Calculated properties

Q: What does GGA-PBEsol give for monoclinic CsK4H5 in C2/m, no. 12 ((001) in-plane biaxial strain of -1%) (remark: without LO-TO splitting)?
A: The highest phonon wavenumber at q = 0 (without LO–TO splitting) is 756 cm-1.

Task: estimate the HSE06 result for orthorhombic Y2ZrScP2 in Immm, no. 71 ((001) in-plane biaxial strain of +0.8%) (remark: without LO-TO splitting).
Answer: highest phonon wavenumber at q = 0 (without LO–TO splitting) 263 cm-1

Q: What does GGA-PBEsol give for orthorhombic Ca2Mg4PdPt3 in Amm2, no. 38?
A: The V/N is 20.3 Å³ per atom.

Task: estimate the r2SCAN+SOC result for tetragonal Ni3Pd in I4/mmm, no. 139.
Answer: net magnetization 0.66 μB/atom
Measurements on Ni0.75Pd0.25 (alloy, Fm-3m) find a saturation moment per atom of 0.59 μB.

Task: estimate the r2SCAN+D4 result for HgMg3Te4 in Amm2.
Answer: calculated energy band gap 1.33 eV

Q: What does rev-vdW-DF2 give for AuCuAl2Se4 in I-4 (+3.38% shear strain between [100] and [001])?
A: The calculated direct gap Eg,dir is 0.420 eV.

Task: estimate the r²SCAN result for cubic LiTiRhPb in F-43m, no. 216 (-0.5% uniaxial strain parallel to [001]) (remark: without LO-TO splitting).
Answer: highest phonon wavenumber at q = 0 (without LO–TO splitting) 381 cm-1

Task: estimate the r²SCAN result for AuCl in I41/amd (+3% biaxial strain in the (001) plane).
Answer: cell parameter a 7.116 Å, cell parameter along the c axis 8.432 Å, volumetric mass density 7.231 g/cm3 and (001) out-of-plane strain -2.234 %
When unstrained AuCl (I41/amd) is measured, a = 6.734, c = 8.674 Å (single crystal) and the density is 7.57 g/cm³.

Task: estimate the PET-OMAD-S (machine-learned potential) result for monoclinic SnTiO3 in P21/m, no. 11.
Answer: Voigt–Reuss–Hill shear modulus 39.22 GPa, isotropic Young's modulus in the Voigt–Reuss–Hill (VRH) scheme 91.12 GPa, Voigt-Reuss-Hill Poisson ratio ν_VRH 0.162, longitudinal sound speed in the polycrystalline material 4.382 km/s, transverse elastic wave velocity in the polycrystal 2.784 km/s and Debye temperature from elastic wave velocities 377.4 K

Q: What does r²SCAN give for monoclinic Cu2CdGeSSe3 in Cm, no. 8 (at 4 GPa)?
A: The wavenumber of the lowest-lying optical phonon at the Brillouin zone centre (negative if imaginary) is 41.51 cm-1.

Task: estimate the r²SCAN result for SrZn2GaSi in I4mm (remark: without LO-TO splitting).
Answer: highest phonon wavenumber at q = 0 (without LO–TO splitting) 313 cm-1

Task: estimate the PBEsol+D3 result for trigonal BaSr2Sb2 in P-3m1, no. 164.
Answer: enthalpy of formation -1.12 eV per atom

Q: What does r²SCAN give for rhombohedral CaNiCu2 in R3m, no. 160?
A: The enthalpy of formation is -0.06 eV per atom.

Q: What does r²SCAN give for orthorhombic CsRbS2 in Pmc21, no. 26 (remark: without LO-TO splitting)?
A: The highest phonon wavenumber at q = 0 (without LO–TO splitting) is 456 cm-1.

Q: What does GGA-PBEsol give for triclinic RbLi2BiBr3Cl3 in P1, no. 1 ((100) in-plane biaxial strain of +1%)?
A: The V/N is 31.8 Å³ per atom.

Task: estimate the PET-OMat-S+D3(BJ) (machine-learned potential) result for trigonal B3PSb2 in P3m1, no. 156.
Answer: V/N 15.7 Å³ per atom

Q: What does LDA (VWN) give for cubic Al4N3P in P-43m, no. 215 (at 16 GPa)?
A: The calculated energy band gap is 0.00 eV.

Task: estimate the GGA-PBEsol result for tetragonal VCrNi8 in P4/m, no. 83 ((001) in-plane biaxial strain of +2.4%) (remark: without LO-TO splitting).
Answer: highest phonon wavenumber at q = 0 (without LO–TO splitting) 275 cm-1

Task: estimate the GGA-PBEsol result for tetragonal MgAg2PbS4 in P-42m, no. 111.
Answer: enthalpy of formation -0.41 eV per atom

Q: What does r²SCAN give for orthorhombic germanium oxide (GeO2) in Pna21, no. 33 (-1% uniaxial strain parallel to [100])?
A: The cell parameter a is 5.095 Å, the unit-cell edge length b is 7.140 Å, the cell parameter along the c axis is 5.054 Å, the volumetric mass density is 3.780 g/cm3 and the average lateral strain is 0.187 %.
Measurements on unstrained GeO2 (tetragonal, P42/mnm) find a density of 6.3 g/cm³.

Q: What does HSE06 give for cubic ScPdCuSn in F-43m, no. 216?
A: The wavenumber of the lowest-lying optical phonon at the Brillouin zone centre (negative if imaginary) is 100.6 cm-1.

Q: What does r²SCAN give for monoclinic In3GaAs3Sb in Pm, no. 6?
A: The cell parameter a is 7.496 Å, the unit-cell edge length b is 4.316 Å, the cell parameter along the c axis is 7.515 Å, the volumetric mass density is 5.509 g/cm3, the mean nearest-neighbour (NN) spacing is 2.587 Å and the lattice parameter β (conventional cell) is 109.4 deg.

Q: What does GGA-PBEsol give for rhombohedral FrLuSe2 in R-3m, no. 166 ((10-10) in-plane biaxial strain of -0.8%)?
A: The energy difference ΔE with respect to the unstrained lattice is 1.051 meV per atom and the mean in-plane stress (negative in compression) is -0.695 GPa.

Task: estimate the rVV10 result for trigonal Hf2ZrS3Te3 in P3m1, no. 156.
Answer: enthalpy of formation -1.22 eV per atom

Task: estimate the GGA-PBEsol result for Mo4Al in I4/m.
Answer: compression modulus 237 GPa

Task: estimate the GW (G₀W₀@PBEsol) result for Sn2O3 in C2/m (-2% biaxial strain in the (001) plane).
Answer: calculated energy band gap 2.11 eV

Task: estimate the HSE06+D3 result for monoclinic LiScI4 in P2/m, no. 10.
Answer: cell parameter a 7.413 Å, unit-cell edge length b 4.164 Å, cell parameter along the c axis 7.234 Å, volumetric mass density 4.361 g/cm3, mean nearest-neighbour (NN) spacing 2.878 Å and mean nearest-neighbour (NN) distance of scandium for a coordination number of 6 2.892 Å

Q: What does PET-OMat-S (machine-learned potential) give for CrC2 in P6422?
A: The enthalpy of formation is 1.11 eV per atom.

Task: estimate the OFR2 result for orthorhombic Ta2TiWSi4 in Pmm2, no. 25.
Answer: density of states N(E) averaged over approximately EF ± 0.2 eV 0.426 states/eV per atom

Q: What does GGA-PBEsol give for tetragonal NaSr2NSe in P4/mmm, no. 123?
A: The enthalpy of formation is -0.98 eV per atom.

Q: What does r2SCAN+D3(BJ)-ATM give for double perovskite Ca2LaTaO6?
A: The CBM effective mass is 1.19 m₀.

Q: What does GGA-PBEsol give for tetragonal NbW3 in P4/mmm, no. 123?
A: The room-temperature resistivity is 3.8 μΩ·cm.